Computed values

According to optB88-vdW, cubic GeS₂ (space group Pa3̄, #205) (cell parameters taken from SnS₂) (remark: without LO-TO splitting) has a highest zone-center phonon frequency of 445 cm⁻¹.
At the PBEsol level, SnGe (space group F-43m) (at 1 GPa) (remark: without LO-TO splitting) shows a highest zone-center phonon frequency of 235 cm⁻¹.
According to EAM (force field), AuCu2 (space group P-3m1) (remark: without LO-TO splitting) has a highest zone-center phonon frequency of 256 cm⁻¹.
At the PBE level, cubic TaSTe (space group F4̄3m, #216) (remark: without LO-TO splitting) shows a highest zone-center phonon frequency of 379 cm⁻¹.
At the MACE-MPA-0 (machine-learned potential) level, orthorhombic MgPb (space group Pmma, #51) (biaxially strained by -1.5% in the (001) plane) (remark: without LO-TO splitting) shows a highest zone-center phonon frequency of 170 cm⁻¹.
At the PBE level, cubic CuO (space group Fm3̄m, #225) (at 8 GPa) (remark: without LO-TO splitting) shows a highest zone-center phonon frequency of 384 cm⁻¹. In the lab, CuO (monoclinic tenorite, C2/c) at ambient pressure shows a highest zone-centre phonon of 633.5 cm⁻¹ (powder, in situ Raman).
According to GFN1-xTB (tight binding), TiN ([110] axis strained by +1%, remaining dimensions unchanged) (remark: without LO-TO splitting) has a highest zone-center phonon frequency of 288 cm⁻¹.
According to PET-OMat-S (machine-learned potential), A15 V3Si (space group Pm-3n) (at 12 GPa) (remark: without LO-TO splitting) has a highest zone-center phonon frequency of 381 cm⁻¹.
At the SevenNet-l3i5 (machine-learned potential) level, rock-salt ScN (biaxially strained by +2% in the (001) plane) (remark: without LO-TO splitting) shows a highest zone-center phonon frequency of 329 cm⁻¹. When ScN (Fm-3m) is measured, the highest zone-centre phonon is 340.7 cm⁻¹ (film, spectroscopic ellipsometry).
According to PBE+D3(BJ), WMoS2Se2 (space group P-6m2) (-4.5% biaxial strain in the (0001) plane) (remark: without LO-TO splitting) has a highest zone-center phonon frequency of 444 cm⁻¹.
According to GFN1-xTB (tight binding), rock-salt VC (space group Fm-3m) (remark: without LO-TO splitting) has a highest zone-center phonon frequency of 434 cm⁻¹.
At the r2SCAN level, cubic KSnI₃ (at 8 GPa) (remark: doubtful: the k-mesh, or the interpolation on it, may be too coarse; without LO-TO splitting) shows a highest zone-center phonon frequency of 154 cm⁻¹.